{"compound": "monoclinic AgH4C2N3Te2", "space_group": "P21/c", "method": "DFT-LDA", "directionally averaged hole effective mass (harmonic mean) [m₀]": 1.161}
{"compound": "La2LuScO6", "space_group": "P-6m2", "method": "DFT (PBEsol)", "directionally averaged hole effective mass (harmonic mean) [m₀]": 1.626}
{"compound": "monoclinic ordered Al0.25Ga0.75SCl", "space_group": "Cm", "method": "DFT-LDA", "remark": "doubtful", "directionally averaged hole effective mass (harmonic mean) [m₀]": 1.518}
{"compound": "tetragonal CS2", "space_group": "P42/mnm", "method": "optB88-vdW", "remark": "doubtful", "directionally averaged hole effective mass (harmonic mean) [m₀]": 1.089}
{"compound": "Cd3GeS3Te", "space_group": "Amm2", "method": "DFT (PBEsol)", "directionally averaged hole effective mass (harmonic mean) [m₀]": 0.595}
{"compound": "monoclinic Mg6Te5Se", "space_group": "C2/m", "method": "vdW-DF2", "remark": "doubtful", "directionally averaged hole effective mass (harmonic mean) [m₀]": 0.635}
{"compound": "monoclinic Na4K2I5Cl", "space_group": "C2/m", "method": "WC", "directionally averaged hole effective mass (harmonic mean) [m₀]": 0.959}
{"compound": "rhombohedral KLaSSe", "space_group": "R3m", "method": "TASK", "directionally averaged hole effective mass (harmonic mean) [m₀]": 0.935}
{"compound": "monoclinic hafnium sulfide HfS3", "space_group": "P21/m", "system": "+1.5% strain applied along the [100] axis", "method": "DFT-LDA", "remark": "doubtful", "directionally averaged hole effective mass (harmonic mean) [m₀]": 0.762}
{"compound": "hexagonal tungsten sulfide WS2", "space_group": "P-6m2", "system": "at a pressure of 1.5 GPa", "observed": "WS2 (single layer, P63/mmc): hole mass 0.39 m_e (monolayer, film, 300 K, parabolic fit of ARPES bands)", "method": "rVV10", "directionally averaged hole effective mass (harmonic mean) [m₀]": 0.842}
{"compound": "monoclinic Sn4AtI7", "space_group": "Cm", "system": "in the unit cell of Pb4AtI7", "method": "DFT-LDA", "directionally averaged hole effective mass (harmonic mean) [m₀]": 0.632}
{"compound": "Ga2S3", "space_group": "I41md", "method": "mBJ", "directionally averaged hole effective mass (harmonic mean) [m₀]": 0.916}
{"compound": "monoclinic C4H8N2O3", "space_group": "P21", "method": "vdW-DF3-opt1", "directionally averaged hole effective mass (harmonic mean) [m₀]": 2.440}
{"compound": "Ruddlesden-Popper Ba2SnO4", "space_group": "I4/mmm", "system": "+1% strain applied along the [110] axis", "method": "DFT (PBEsol)", "directionally averaged hole effective mass (harmonic mean) [m₀]": 1.729, "median energy of optical transitions [eV]": 8.074, "elastic strain energy [meV per atom]": 0.657, "uniaxial stress σ (positive in tension) [GPa]": 1.466}
{"compound": "monoclinic Cd2Sn2SiO8", "space_group": "C2/m", "system": "at a pressure of 5 GPa", "method": "DFT (PBEsol)", "remark": "doubtful", "directionally averaged hole effective mass (harmonic mean) [m₀]": 1.643}
{"compound": "triclinic C6H8In2O4", "space_group": "P-1", "method": "r²SCAN+D3(BJ)", "directionally averaged hole effective mass (harmonic mean) [m₀]": 1.542, "shear modulus (VRH average) [GPa]": 8.11, "polycrystalline Young's modulus (Hill) [GPa]": 21.97, "ν_VRH": 0.355}